First-principles data

* zinc-blende ZnSe (F$\bar{4}$3m, no. 216): PBE a-axis length 5.735 angstrom; vs experiment: a = 5.668 Å (sphalerite, 298 K)
* KBaB$_{5}$O$_{9}$ (P2$_{1}$/c, no. 14): vdW-DF3-opt2 a-axis length 6.689 angstrom, unit cell dimension b 14.449 angstrom, length of lattice vector c 8.378 angstrom, crystallographic angle β 104.67 degrees
* Ce2O3 (P-3m1): r2SCAN+D3 a-axis length 3.862 angstrom, length of lattice vector c 6.031 angstrom; vs experiment: a = 3.884, c = 6.046 Å (trigonal A-type sesquioxide, 2 K, neutron powder diffraction)
* Bi3O4Cl (C2/c): B3LYP a-axis length 20.049 angstrom, unit cell dimension b 5.809 angstrom, length of lattice vector c 5.871 angstrom, crystallographic angle β 106.00 degrees
* Rb$_{2}$Zn$_{3}$(SeO$_{3}$)$_{4}$ (P2$_{1}$/c, no. 14): vdW-DF3-opt2 a-axis length 14.279 angstrom, unit cell dimension b 6.905 angstrom, length of lattice vector c 14.658 angstrom, crystallographic angle β 93.69 degrees
* CsPbI2Br (Pnma): HSE06 a-axis length 8.998 angstrom, unit cell dimension b 11.699 angstrom, length of lattice vector c 8.784 angstrom
* full-Heusler Ni$_{2}$HfSn: HSE06+D3 a-axis length 6.140 angstrom; vs experiment: a = 6.24 Å (diffraction)
* bismuth niobate (BiNbO$_{4}$) (Pnna, no. 52): PBE+D3 a-axis length 5.736 angstrom, unit cell dimension b 11.675 angstrom, length of lattice vector c 5.020 angstrom; vs experiment: a = 5.683, b = 11.717, c = 4.985 Å (diffraction, on the paper's own axes)
* Bi$_{2}$I$_{4}$O$_{13}$ (P2$_{1}$2$_{1}$2$_{1}$, no. 19): PBEsol a-axis length 5.675 angstrom, unit cell dimension b 12.278 angstrom, length of lattice vector c 16.834 angstrom; vs experiment: a = 5.683, b = 12.394, c = 16.849 Å (163 K, diffraction, on the paper's own axes)
* Y$_{5}$Pb$_{3}$ (P6$_{3}$/mcm, no. 193): r2SCAN0 a-axis length 8.998 angstrom, length of lattice vector c 6.660 angstrom
* potassium triniobate (KNb$_{3}$O$_{8}$) (Cmcm, no. 63): PBE a-axis length 3.817 angstrom, unit cell dimension b 21.673 angstrom, length of lattice vector c 9.077 angstrom; vs experiment: a = 3.799, b = 21.16, c = 8.903 Å (diffraction, on the paper's own axes)
* Zn2PN3 (Cmc21): rVV10 a-axis length 9.442 angstrom, unit cell dimension b 5.523 angstrom, length of lattice vector c 5.018 angstrom; vs experiment: a = 9.418, b = 5.44, c = 4.948 Å (powder X-ray diffraction, on the paper's own axes)